ZrTiO4 in Pmc21 / PBE0 / theoretical electronic band gap: 5.12 eV [observed: ZrTiO4 (alloy, Pbcn): band gap = 3.65 eV (diffuse reflectance at room temperature)]
anti-rutile Ti2N(001) surface, 6.0 Å film / DFT (PBE) / workfunction: 3.16 eV
ScGe2InTe5 in P3m1 / DFT-LDA / C44: 14.02 GPa
PtPdSi2(100) surface in Pmn21, 3.6 Å film / DFT (PBE) / workfunction: 4.86 eV